Calculated properties

- A15 Zr3Au (Pm-3n): r2SCAN calculated bandgap energy 0.00 eV; vs measured: band gap 0 eV (a metal, no gap)
- CdGaAlTeS₃ (P1): r2SCAN+rVV10 calculated lowest direct energy gap with spin–orbit effects 2.50 eV